Formula  Space group  System  expt.  Theory  Remark  Result
Mn(SeO3)(SeO4)  P-3  (0001) surface  -  HSE06, as a correction to r2SCAN+U+rVV10  edges about 3.5 eV higher on a face of like energy  ionisation energy calculated with HSE06 10.41 eV; hybrid-functional (HSE06) electron affinity at the most stable facet 7.75 eV
orthorhombic sodium metaaluminate  Pnma  -  NaAlO2 (orthorhombic, Pna21): density = 2.754 g/cm³  r2SCAN+rVV10  -  calculated density 2.96 g/cm^3; energy above the convex hull of competing phases 41 meV/atom; atomisation energy per atom 5.44 eV atom⁻¹
ScHf5N3  C2/m  -  -  r²SCAN  -  calculated density 11.76 g/cm^3; energy above the convex hull of competing phases 75 meV/atom; atomisation energy per atom 6.93 eV atom⁻¹; density of states at the Fermi energy 0.37 per eV per atom
monoclinic TiNb$_{2}$MoO$_{10}$  P2$_{1}$/m  -  -  HSE06  -  calculated minimum direct band gap 3.84 eV
rhombohedral Ba$_{2}$PbZrO$_{6}$  R$\bar{3}$  -  -  r²SCAN  -  magnetization M 0.00 Bohr magnetons per atom
tetragonal TlPaO$_{4}$  I4$_{1}$/a  -  -  r²SCAN  -  average volume per atom 13.5 Å3/atom
orthorhombic YSiO  Cmcm  -  -  PBEsol  -  calculated density 4.33 g/cm^3; energy above the convex hull of competing phases 185 meV/atom; density of states at the Fermi energy 0.28 per eV per atom
tetragonal Pt$_{3}$Au  P4/mmm  -  -  r²SCAN  -  calculated density 20.50 g/cm^3; energy above the convex hull of competing phases 12 meV/atom; atomisation energy per atom 5.08 eV atom⁻¹; density of states at the Fermi energy 1.18 per eV per atom
2H-copper(I) aluminate  -  temperature: 300, carriers: electrons, doping: 19  -  AMSET in r2SCAN  -  μ$_{e}$ (AMSET, 300 K) 109 cm²/Vs; Seebeck coefficient calculated with AMSET at room temperature and an electron concentration of 10¹⁹ cm⁻³ -256 uV/K; AMSET power factor at room temperature and optimal electron doping 5.6 μW/(cm K²)
Na2BeSiSe4  Pc  -  -  HISS  -  calculated HISS band gap 4.18 eV; calculated excess of the smallest direct bandgap over the fundamental bandgap at the HISS level 0.00 eV
tetragonal Cs$_{3}$P$_{7}$  P4$_{1}$  -  -  r²SCAN  -  magnetization M 0.00 Bohr magnetons per atom
monoclinic Ca$_{3}$Sc$_{4}$O$_{9}$  C2/m  -  -  r²SCAN  -  r2SCAN high-frequency relative permittivity 4.09
tetragonal Fe$_{3}$Ni  P4/mmm  -  -  r²SCAN  -  average volume per atom 11.6 Å3/atom
rhombohedral magnesium hafnate  R3c  -  -  HSE06  -  magnetization M 0.00 Bohr magnetons per atom
hexagonal NaMgPt$_{6}$Ag$_{2}$B$_{2}$  P6/mmm  (10$\bar{1}$1) surface  -  r²SCAN  -  E$_{surf}$ 1.32 J/m2
monoclinic Cs$_{2}$GaTaSe$_{5}$  C2  -  -  r²SCAN  -  r2SCAN high-frequency relative permittivity 5.92
hexagonal AuReN$_{2}$  P6$_{3}$/mmc  (10$\bar{1}$2) surface  -  PBEsol  -  E$_{surf}$ 2.13 J/m2
orthorhombic CoGaB  Cmcm  -  -  r²SCAN  -  calculated density 7.36 g/cm^3; energy above the convex hull of competing phases 204 meV/atom; density of states at the Fermi energy 0.42 per eV per atom
cubic BiCu$_{3}$Te$_{4}$  P$\bar{4}$3m  -  -  r²SCAN  -  average volume per atom 28.6 Å3/atom
cubic VW  Pm$\bar{3}$m  -  -  PBEsol  -  calculated density 13.77 g/cm^3; energy above the convex hull of competing phases 0 meV/atom; density of states at the Fermi energy 0.78 per eV per atom
MoO3  P213  -  -  r2SCAN, with faces that a learned potential relaxed and DFT didn't  -  E$_{f}$ (5 nm NP, from slabs relaxed by MLIP, not DFT) -1.978 eV atom⁻¹
Ag2HgGeSe3S  Cm  -  -  r2SCAN+rVV10  -  magnetization M 0.00 Bohr magnetons per atom
orthorhombic yttrium sesquiselenide  Immm  -  -  r2SCAN+rVV10  -  average volume per atom 28.9 Å3/atom
TaVO5  P2/c  -  TaVO5 (Pnma): volume = 16.19 Å³/atom (diffraction)  r2SCAN+U+rVV10  -  average volume per atom 11.0 Å3/atom